First-principles data

orthorhombic magnesium germanium nitride by DFT-HSE06 -> calculated smallest direct gap 4.18 eV; vs measured: MgGeN2 (Pna21): band gap 4.28 eV (film, optical transmittance)
Sn(SCN)2 [P-1] by DFT-HSE06 -> calculated smallest direct gap 3.24 eV, calculated band-gap energy (incl. SOC) 3.14 eV; vs measured: optical gap 3.37 eV (powder, diffuse reflectance)
CuInSnS$_{4}$ [Imma, No. 74] by DFT-HSE06 -> calculated smallest direct gap 1.52 eV, calculated band-gap energy (incl. SOC) 1.32 eV; vs measured: CuInSnS4 (I-4): band gap 1.4 eV (nanostructure, UV-vis absorption); CuInSnS4 (alloy, Fd-3m): band gap 1.58 eV (80 K, photoluminescence)
AgNpO$_{4}$ [P2$_{1}$/c, No. 14] by DFT-r2SCAN -> calculated smallest direct gap 0.54 eV
KGaTe2 [I-42d] by DFT-HSE06 -> calculated smallest direct gap 2.13 eV
BaMg(CO3)2 [R-3c] by DFT-HSE06 -> calculated smallest direct gap 6.28 eV
BaNd2S4 [Pnma] by DFT-HSE06 (remark: 4f levels left out) -> calculated smallest direct gap 2.58 eV, calculated band-gap energy (incl. SOC) 2.57 eV
hexagonal gallium monophosphide by DFT-HSE06 -> calculated smallest direct gap 2.17 eV, calculated band-gap energy (incl. SOC) 2.13 eV; vs measured: GaP (P63mc): band gap 2.19 eV (nanostructure, film, 10 K, photoluminescence excitation)
K$_{2}$Ag$_{2}$GeS$_{4}$ [Fddd, No. 70] by r²SCANh -> calculated smallest direct gap 2.81 eV, ρ 3.65 g/cm³, decomposition energy ΔE$_{d}$ (compound minus competing phases) -25 meV per atom
LiSi$_{2}$P$_{3}$ [Cc, No. 9] by DFT-HSE06 -> calculated smallest direct gap 1.54 eV, ρ 2.31 g/cm³, decomposition energy ΔE$_{d}$ (compound minus competing phases) 13 meV per atom
AuInSe$_{2}$ [I$\bar{4}$2m, No. 121] by DFT-HSE06 -> calculated smallest direct gap 2.71 eV, calculated band-gap energy (incl. SOC) 2.23 eV
Rb4In2S5 [P-1] by DFT-HSE06 -> calculated smallest direct gap 3.15 eV, calculated band-gap energy (incl. SOC) 3.14 eV
Mg$_{2}$NbN$_{3}$ [Cmc2$_{1}$, No. 36] by DFT-HSE06 -> calculated smallest direct gap 3.96 eV, calculated band-gap energy (incl. SOC) 3.79 eV
Cs2MgBr4 [I4/mmm] by DFT-HSE06 -> calculated smallest direct gap 5.23 eV
Ag$_{16}$Cd$_{7}$TiSi$_{8}$O$_{32}$ [P1, No. 1] by DFT-HSE06 -> calculated smallest direct gap 1.09 eV
SrGeO4H2 [I-42d] by DFT-HSE06 -> calculated smallest direct gap 6.26 eV, calculated band-gap energy (incl. SOC) 6.16 eV, ρ 4.14 g/cm³, decomposition energy ΔE$_{d}$ (compound minus competing phases) 21 meV per atom
Cd(SeH)Br [P6$_{3}$mc, No. 186] by DFT-HSE06 -> calculated smallest direct gap 2.83 eV, calculated band-gap energy (incl. SOC) 2.69 eV
Mg$_{3}$MoN$_{4}$ [Pmn2$_{1}$, No. 31] by DFT-HSE06 -> calculated smallest direct gap 4.33 eV
KU$_{2}$O$_{6}$ [Fm$\bar{3}$m, No. 225] by DFT-HSE06 -> calculated smallest direct gap 3.04 eV
Mg$_{3}$ZnS$_{4}$ [P$\bar{4}$3m, No. 215] by DFT-HSE06 -> calculated smallest direct gap 4.15 eV
CdAl$_{4}$Sb$_{4}$S [R3m, No. 160] by DFT-HSE06 -> calculated smallest direct gap 1.35 eV, calculated band-gap energy (incl. SOC) 1.13 eV
indium monoantimonide by DFT-HSE06 -> calculated smallest direct gap 0.35 eV, calculated band-gap energy (incl. SOC) 0.08 eV; vs measured: band gap 0.17 eV (ZnS type, 298 K), band gap 0.17 eV (zinc blende, 300 K, FTIR transmittance)
rhodium diarsenide [P2$_{1}$/c, No. 14] by r²SCANh -> calculated smallest direct gap 0.88 eV, calculated band-gap energy (incl. SOC) 0.76 eV, ρ 8.11 g/cm³, decomposition energy ΔE$_{d}$ (compound minus competing phases) -68 meV per atom; vs measured: optical gap 1.15 eV (300 K, direct), optical gap 1.15 eV (powder, 298 K, diffuse reflectance), density 8.09 g/cm³ (CoSb2 type, pycnometry)
In3AsSe6 [Pm] by DFT-HSE06 -> calculated smallest direct gap 1.83 eV, calculated band-gap energy (incl. SOC) 1.09 eV